- Ag2HgSiSe4 (Pmn21): r2SCANh calculated Eg 0.98 eV
- cubic Kr (Fm-3m): HSE06+D3 calculated Eg 8.64 eV [experiment: Kr (solid, Fm-3m): band gap 11.61 eV]
- monoclinic BaSbO3 (C2/m), uniaxial strain ∥ [001]: +1.5%: DFT-r2SCAN calculated Eg 0.95 eV [experiment: unstrained BaSbO3 (breathing-distorted cubic perovskite, Fm-3m): smallest direct gap 2.54 eV (powder, 300 K, diffuse reflectance spectroscopy)]
- hexagonal K2NaBi (P63/mmc): B3LYP calculated Eg 0.86 eV
- trigonal PbInAlF6 (P312): rMS-RPBEl (remark: doubtful: it relaxed to a cell whose proportions differ from the given one's by over 8%) calculated Eg 4.26 eV
- triclinic ordered MoOI0.5Cl3.5 (P1), biaxially strained by +0.75% in the (100) plane: DFT-HSE06 calculated Eg 1.28 eV
- stannite Cu2ZnGeSe4 (I-42m), +2% uniaxial strain along [110]: HISS+SOC calculated Eg 1.25 eV [experiment: unstrained Cu2ZnGeSe4 (tetragonal): band gap 1.63 eV]
- tetragonal NbNiSi (P4/nmm): DFT-PBEsol calculated Eg 0.00 eV
- orthorhombic VFeCoRh (Pmmm): PBEsol+DMFT calculated Eg 0.00 eV
- trigonal ordered Hf0.5Ti0.5SnS4 (P3m1): r2SCAN+D3(BJ) calculated Eg 0.77 eV
- monoclinic K3GaH2F4 (C2/m): TM calculated Eg 5.62 eV
- Pt2CoAl3 (P4/mmm): PBEsol+DMFT calculated Eg 0.00 eV